Computed values

At the r2SCAN level, B2PSb [I-42d] (on the lattice of B2PAs) shows a mean distance to the nearest neighbour of 1.956 Å and a mean distance from the Sb site to its 4 nearest neighbours of 2.166 Å. At the SevenNet-l3i5 (machine-learned potential) level, kesterite Ag2SnTe4Zn shows a lowest optical phonon at the zone centre (negative if imaginary) of 26.35 cm⁻¹. According to evGW0@r2SCAN, Br5CsLi3Rb [Cm, #8] has a computed smallest direct gap of 7.053 eV. According to vdW-DF-C09, hexagonal gallium(II) sulfide (uniaxial strain ε = +2.25% along [0001]) has an energy relative to the unstrained cell of 1.065 meV/atom and a uniaxial stress, positive in tension of 0.660 GPa. At the HISS+SOC level, Au2HgS2Se2Si [Fmm2, #42] shows a computed smallest direct gap of 0.839 eV and a hole mass (harmonic mean over directions) of 0.235 m_e. According to PBEsol, MgO [Fm-3m] (-0.8% uniaxial strain along [110]) has a lowest optical phonon at the zone centre (negative if imaginary) of 378.8 cm⁻¹. At the optPBE-vdW level, PtS6SnZr [Cm, #8] shows a volume of 22.4 Å³ per atom. At the HSE06 level, Al4Bi4GaInP2 [Cm, #8] shows an electron effective mass of 0.03 electron masses. At the r2SCAN+D4 level, BiSbSTeSe [Cm] (+1% biaxial strain in the (100) plane) shows an energy relative to the unstrained cell of 1.342 meV/atom and a mean in-plane stress, positive in tension of 0.702 GPa. According to r2SCAN, AuInSn [P63mc] has a resistivity times mean free path, ρλ (along c) of 11.42 10⁻¹⁶ Ω m² and an energy relative to the F-43m structure of 63.02 meV/atom. At the r2SCAN level, AsGa3NSb [Cc, #9] shows a formation energy of -0.19 eV per atom. According to OFR2, AuLiO2Te2Y2 [P-4m2, #115] (uniaxial strain ε = +2.4% along [100]) has an energy relative to the unstrained cell of 3.743 meV/atom and a uniaxial stress, positive in tension of 2.755 GPa. At the SevenNet-l3i5 (machine-learned potential) level, MgNi2P2Y [P-3m1, #164] (remark: without LO-TO splitting) shows a highest zone-center phonon of 354 cm⁻¹. According to EAM (force field), Ta3Mo2Co [P4/mmm] has a volume of 16.0 Å³ per atom. At the WC level, B2NP [P-4m2, #115] shows a volume of 8.6 Å³ per atom. At the HSE06 level, As3Ga5P2 [I-4m2, #119] shows a computed band gap of 1.91 eV. In experiments on GaAs0.6P0.4 (alloy, F-43m), the band gap is 1.91 eV (300 K). At the PBEsol level, AgCu2Pd3 [P-3m1, #164] shows a longitudinal speed of sound in a polycrystal of 4.537 km/s, a transverse speed of sound in a polycrystal of 1.933 km/s and an elastic Debye temperature of 270.4 K. At the r2SCAN+D4 level, Na3TeF [Pm-3m] (+2.4% uniaxial strain along [111]) shows a volume of 20.4 Å³ per atom. At the rVV10 level, NbPdZn2 [P4/mmm, #123] (remark: doubtful: it relaxed to a cell whose proportions differ from the given one's by over 8%) shows a computed band gap of 0.00 eV. According to HSE06, ZrGe (zirconium monogermanide) [Cmcm, #63] (under biaxial strain of +3% in the (001) plane) has a volume of 19.2 Å³ per atom. At the r2SCAN level, As3Ga6P2Sb [P-4m2, #115] (under biaxial strain of +3% in the (001) plane) shows a volume of 23.6 Å³ per atom. According to SevenNet-l3i5 (machine-learned potential), Bi2CdCs2Sr [P-4m2, #115] has a bulk modulus of 9 GPa. According to RPA@r2SCAN, MoP (molybdenum phosphide) [Fm-3m, #225] has a formation energy of 0.00 eV per atom. According to PET-OMat-S (machine-learned potential), AsCaNi2Si [I4mm, #107] has a bulk modulus of 98 GPa.